Formula, Space group, System, Method, Remark, Result, experiment
Mn3FeSi4, R3, +4.5% shear strain between [1-100] and [0001], GGA-PBEsol, -, mean distance to the nearest neighbour 2.258 Å; shortest distance from Si to its first shell of neighbours 2.242 Å; longest distance from Si to its first shell of neighbours 2.817 Å, -
ordered Ta0.5Nb0.5WO4, "Cmm2, no. 35", "(010) biaxial strain, ε = -1%", r²SCAN, -, longest distance from O to its first shell of neighbours 2.108 Å; strain normal to the (010) plane 0.399 %, -
Na2NiGe2O6, "Fdd2, no. 43", -, PBE+U, -, net magnetic moment 0.2 μB per atom, -
HfTi2NbN4, "Pmm2, no. 25", at a pressure of 4.5 GPa, GGA-PBE, -, lattice constant a 3.064 Å; lattice constant b 4.367 Å; lattice constant c 6.163 Å; density 8.520 g/cm³; mean distance to the nearest neighbour 2.137 Å; shortest distance from Nb to its first shell of neighbours 2.176 Å, -
TaO2F, "P4_2/mmc, no. 131", "(001) biaxial strain, ε = -3%", PET-OMat-S (machine-learned potential), -, volume 15 Å³ per atom, -
Sr2HfRuO6, "P4/mmm, no. 123", at a pressure of 10 GPa, GGA-PBE, -, lattice constant a 3.972 Å; lattice constant c 7.987 Å; density 7.260 g/cm³; mean distance to the nearest neighbour 2.137 Å, -
GdNi9Ge4, "I4/mcm, no. 140", -, PBE+U, -, volume 13 Å³ per atom, -
Li3PS2Se2, "Fmm2, no. 42", "uniaxial ε_[001] = -4.5%, ε⊥ = 0", GGA-PBE, -, mean distance to the nearest neighbour 2.267 Å; shortest distance from P to its first shell of neighbours 2.067 Å; longest distance from P to its first shell of neighbours 2.224 Å, -
WS2, "P2_1/c, no. 14", -1% axial strain in the [001] direction, GGA-PBEsol, -, lattice constant a 6.079 Å; lattice constant b 5.978 Å; lattice constant c 6.121 Å; density 8.249 g/cm³; mean distance to the nearest neighbour 2.350 Å; shortest distance from S to its first shell of neighbours 2.323 Å, "unstrained WS2 (molybdenite, P63/mmc): density 7.7325 g/cm³ (299 K, X-ray diffraction)"
SiC, P3m1, +3% biaxial strain in the (10-10) plane, PET-OMAD-S (machine-learned potential), -, "energy relative to the unstrained cell 28.53 meV/atom; mean in-plane stress, positive in tension 14.13 GPa", -
InGa5P3Sb3, "Cm, no. 8", -, PET-OMat-S (machine-learned potential), -, shear modulus (Hill average) 32.50 GPa; Young's modulus (Hill average) 80.99 GPa; Poisson's ratio (Hill average) 0.246; Vickers hardness (empirical estimate) 4.908 GPa; longitudinal speed of sound in a polycrystal 4.446 km/s; transverse speed of sound in a polycrystal 2.581 km/s, -
Ti2CN, P4/mmm, at 2 GPa, LAK, -, density of states within about 0.2 eV of the Fermi level 0.307 states/eV per atom; mean Fermi velocity 6.273 10⁵ m/s, -
NaMnO2, P2/c, "-2.4% biaxial strain in the (010) plane, other dimensions held", GGA-PBEsol, -, mean distance to the nearest neighbour 1.996 Å; shortest distance from Na to its first shell of neighbours 2.299 Å; longest distance from Na to its first shell of neighbours 2.350 Å, -
HfMn4P2, "Pmn2_1, no. 31", -, GGA-PBE, -, net magnetic moment 0.0 μB per atom, -
Ba3ZrPb2O9, "P-3m1, no. 164", in the unit cell of Ba3ZrSn2O9, GGA-PBEsol, -, mean distance to the nearest neighbour 2.225 Å; mean distance from the Pb site to its 6 nearest neighbours 2.091 Å, -
Heusler MnRh2Sn, "Fm-3m, no. 225", -, GGA-PBEsol, without LO-TO splitting, highest zone-center phonon frequency 215 cm⁻¹, -
Al4P3N, "P-43m, no. 215", -, GGA-PBE, -, computed smallest direct gap 0.618 eV, -
Cs2AgInCl6 double perovskite, -, -2% axial strain in the [111] direction, GGA-PBEsol, -, mean electron effective mass 0.26 electron masses, -
PX-phase PbTiO3, -, "(001) biaxial strain, ε = +3.6%", revPBE, -, computed smallest direct gap 2.483 eV, -
ScInGa2O6, "R3, no. 146", "(0001) biaxial strain, ε = -1.5%", PBE0, -, computed band gap 5.4 eV, -
ZrN, "P6_3/mmc, no. 194", -, GGA-PBEsol, -, bulk modulus 265 GPa, "ZrN (Fm-3m): bulk modulus 216 GPa (single crystal, from measured single-crystal elastic constants)"
Mn5SbO12, C2/m, -, LDA+U, -, largest spin moment on one atom 3.428 μB, -
SrTiO3, "Amm2, no. 38", -, HSEsol, -, computed smallest direct gap 3.891 eV, SrTiO3 (Pm-3m): smallest direct gap 3.85 eV (spectroscopic ellipsometry at room temperature)
YIn2AlN4, "I4/mmm, no. 139", at a pressure of 2 GPa, HSE03, -, computed band gap 0.9 eV, -